Simulation summary

r2SCAN run on Sr2PtZn7 in C222, orthorhombic, substitutional Au impurity at the Zn site (site 4 of 5), 1 of 21 replaced finished: density of electronic states g(E) within roughly 0.4 eV on either side of the Fermi level = 0.436 states/eV per atom
PET-OMAD-S (machine-learned potential) run on Pd2Au6Al in C2/m, (100) surface, 21.1 Å film finished: surface energy γ = 1.17 J/m²
optB88-vdW run on AlBAs2(11-20) surface in R3m, rhombohedral, 7.3 Å thick (remark: doubtful: it includes the strain energy of another functional's geometry) finished: surface energy γ = 0.71 J/m²
PBEsol+DMFT run on ZrW2Cr3N6 in P312, trigonal finished: largest lasting magnetic moment of any d shell in the paramagnetic regime = 1.364 Bohr magnetons, maximum instantaneous local moment of a d shell = 2.226 Bohr magnetons, QP mass enhancement = 2.022
rev-vdW-DF2 run on Bi8Se5S in C2/m finished: average distance from Se to its 3 nearest neighbors = 2.943 Å, average distance from S to its 3 nearest neighbors = 3.024 Å
BLYP run on Ni3Si4(11-20) surface in R-3m, rhombohedral, 9.0 Å thick finished: WF = 4.35 eV
SCAN+rVV10 run on Cd2HgC3N6 in C2/m, monoclinic (remark: doubtful: the cell and its end members may not have kept one structure) finished: excess enthalpy over a mechanical mixture of R-3m CdCN2 and R-3m HgCN2 = -0.543 meV atom⁻¹
LDA (VWN) run on Y2O2BrI in P4mm, tetragonal finished: theoretical band gap E_g = 3.29 eV
r2SCAN run on MgZnSiGeP4 in I-4, tetragonal finished: G_Hill = 44.59 GPa, VRH-averaged elastic modulus E = 113.2 GPa, stiffness matrix element C11 = 124.4 GPa, stiffness matrix element C12 = 57.54 GPa, stiffness matrix element C13 = 63.41 GPa, stiffness matrix element C33 = 117.5 GPa
SevenNet-0 (machine-learned potential) run on LaUAs2 in P4/mmm, tetragonal finished: volume per atom = 26.9 Å³ per atom
HSE06 run on gadolinium titanate pyrochlore finished: theoretical largest spacing between adjacent energy levels near the Fermi level = 4.452 eV, theoretical HOMO-LUMO gap = 4.452 eV, maximum site-projected spin moment = 6.830 Bohr magnetons; vs measured: band gap = 3.5 eV (cubic pyrochlore), ordered moment = 6.7 μB (for Gd, give or take 0.1, the largest, on the ordered three quarters of sites, at 0.03 K, by neutron diffraction, on a powder)
AM05 run on D022 TiAl3 in I4/mmm finished: density of electronic states g(E) within roughly 0.4 eV on either side of the Fermi level = 0.456 states/eV per atom
HSE06 run on Tl2Cu2SnSe4 in Fmm2, (110) surface, 8.0 Å film finished: surface energy γ = 0.11 J/m²
PBEsol run on RhNbO4(010) surface in P2/c, monoclinic, 17.1 Å thick finished: surface energy γ = 1.58 J/m²
r2SCAN run on Rh3Ga in I4/mmm finished: density of electronic states g(E) within roughly 0.2 eV on either side of the Fermi level = 0.732 states/eV per atom, avg. Fermi velocity v_F = 2.371 10⁵ m/s
r2SCAN+rVV10 run on C15 TaV2, substitutional Pt impurity at the vanadium site, 1 of 16 replaced finished: density of electronic states g(E) within roughly 0.4 eV on either side of the Fermi level = 0.663 states/eV per atom
HSEsol run on La2Lu2Te2SeS in P2/m finished: density of electronic states g(E) within roughly 0.4 eV on either side of the Fermi level = 0.330 states/eV per atom, excess enthalpy over a mechanical mixture of P2/m La4Te2SeS and P2/m Lu4Te2SeS = 65.87 meV atom⁻¹
OFR2 run on MnNiCu2 in I-4m2, tetragonal finished: density of electronic states g(E) within roughly 0.2 eV on either side of the Fermi level = 0.409 states/eV per atom, avg. Fermi velocity v_F = 5.588 10⁵ m/s, spin polarisation near the Fermi level = -9.62 %, maximum site-projected spin moment = 3.587 Bohr magnetons
SOGGA11 run on TaNb3Co4P4 in Pm finished: volume per atom = 13.1 Å³ per atom
r2SCAN run on Ag2In in Pnma, orthorhombic, neutral interstitial C atom, 24-atom simulation cell, Ag-rich chemical potentials finished: E_form = 3.52 eV
PBEsol run on MoReS4, neutral Mo on the Re site (site 2 of 2) in a sheet, 36-atom supercell, elemental reference states (remark: doubtful: a missing or small moment may come from starting with too little spin, or none) finished: E_form = -1.28 eV
WC run on LaAl2Sn2 in Fmmm, orthorhombic finished: volume per atom = 24.5 Å³ per atom
vdW-DF3-opt2 run on Ni4CuSe8(001) surface in F-43m, cubic, 9.9 Å thick finished: density of electronic states g(E) within roughly 0.2 eV on either side of the Fermi level = 0.557 states/eV per atom
HISS run on Au5Al, (10-10) surface slab, film thickness ca. 13 Å, Miller–Bravais indices {11-20} in the hexagonal parent, Ag substitution at the outermost Au positions finished: WF = 4.19 eV